Computed values

monoclinic NiCu5Co2 in No. 10 | hybrid DFT (HSE06) (remark: doubtful: the cell isn't fully relaxed) | calculated band gap: 0.00 eV
orthorhombic InBiO3 in No. 33, +2.4% biaxial strain in the (001) plane, other dimensions held | DFT (LDA) | calculated band gap: 2.65 eV
NaAuHPS4 in P1 | WC | calculated band gap: 2.15 eV
orthorhombic S in No. 67, at 2 GPa | HSE06+D3 | calculated band gap: 1.53 eV; vs experiment: S (Fddd) at ambient pressure: band gap 2.65 eV (direct)
HfCuZn in P-6m2 | HSE03 | calculated band gap: 0.00 eV
tetragonal Fe5S4 in No. 87 | vdW-DF-cx | calculated band gap: 0.00 eV
orthorhombic Al3InP2SbAs in No. 38 | DFT (r2SCAN) | calculated band gap: 0.33 eV
rhombohedral Ga5P3Sb2 in No. 160, +3% biaxial strain in the (11-20) plane, other dimensions held | HISS | calculated band gap: 0.29 eV
tetragonal RhMo2V3 in No. 123, on the lattice of Ta3Mo2Rh | SG4 | calculated band gap: 0.00 eV
triclinic TlRbSiSe3 in No. 1 | DFT (PBEsol) | calculated band gap: 1.73 eV
tetragonal Ir in No. 139 | hybrid DFT (HSE06) | calculated band gap: 0.00 eV; vs experiment: Ir (Fm-3m): band gap 0 eV (a metal, no gap)
trigonal Na3F2Cl in No. 164 | B3LYP | calculated band gap: 5.54 eV
Mo2AuC in P63/mmc, on the lattice of Nb2AuC | DFT (LDA) | calculated band gap: 0.00 eV
orthorhombic CsNO2 in No. 44 | revPBE0 | calculated band gap: 5.29 eV
tetragonal CdAgCa2 in No. 123 | MS0 | calculated band gap: 0.00 eV
black orthorhombic PbCsI3, -1.6% uniaxial strain along [100] | hybrid DFT (HSE06) | calculated band gap: 3.22 eV
orthorhombic Ga5PBi3Sb in No. 44 | hybrid DFT (HSE06) | calculated band gap: 0.00 eV
TiRu4Zn2Ge in P4/mmm | hybrid DFT (HSE06) | calculated band gap: 0.00 eV
Pd6AgAu3Sn2 in Cm | WC | calculated band gap: 0.00 eV
tetragonal Ag4Rb3KSe4 in No. 107, +3.6% shear strain between [001] and [110] | hybrid DFT (HSE06) | calculated band gap: 1.38 eV
monoclinic BiMgSbF8 in No. 8 | DD-RSH-CAM | calculated band gap: 8.08 eV
orthorhombic NiIrMo2 in No. 65 | DFT (LDA) | calculated band gap: 0.00 eV
TlSiS3 in P-31m, +1.5% biaxial strain in the (0001) plane, other dimensions held | HISS | calculated band gap: 1.06 eV
orthorhombic ZnCu2Au in No. 47 | DFT (PBEsol) | calculated band gap: 0.00 eV